Sr2ZrTiO6 in C2/m, +1.6% biaxial strain in the (001) plane, other dimensions held
functional: r2SCAN+D3(BJ)-ATM
energy relative to the unstrained cell: 7.968 meV/atom
mean in-plane stress, positive in tension: 6.016 GPa

Y3LuZn2In2 in I4mm
functional: GGA-PBEsol
energy of formation: -0.45 eV per atom

trigonal TaMoSSe$_{3}$ in P3m1, #156
functional: rev-vdW-DF2
volume: 20.6 Å³ per atom

rhombohedral lead bismuth sulfide PbBi$_{2}$S$_{4}$ in R$\bar{3}$m, #166, with the lattice vectors of CaBi$_{2}$S$_{4}$
functional: HSE
calculated band gap: 1.22 eV

trigonal AlSiP in P3m1, #156, under biaxial strain of -4.5% in the (0001) plane
functional: PET-MAD-S 1.6+D3(BJ) (machine-learned potential)
volume: 18.9 Å³ per atom

trigonal Cd$_{3}$BeS$_{3}$Te in P3m1, #156
functional: GGA-PBEsol
lowest optical phonon at the zone centre (negative if imaginary): 20.31 cm⁻¹

ScRhPt2 in No. 123, +1% uniaxial strain parallel to [100]
functional: revTPSS
volume: 15.3 Å³ per atom

monoclinic InAl$_{4}$As$_{2}$Sb$_{3}$ in Cm, #8, -1% [010] uniaxial strain
functional: GGA-PBEsol
energy relative to the unstrained cell: 0.693 meV/atom
uniaxial stress, positive in tension: -0.816 GPa

rock-salt AgCl in Fm-3m
functional: PET-OMat-S (machine-learned potential)
volume: 22.0 Å³ per atom
experimental value: volume 21.33 Å³/atom (diffraction)

orthorhombic zinc bismuth bromide ZnBiBr in Cmcm, #63
functional: MN15
calculated smallest direct gap: 1.408 eV

rhombohedral indium scandium oxide In$_{3}$ScO$_{6}$ in R$\bar{3}$, #148
functional: DFT-LDA
hole mass (harmonic mean over directions): 2.109 m_e

HfSnO4 in Cmmm, -4.5% biaxial strain in the (001) plane
functional: GLLB-SC
calculated band gap: 5.39 eV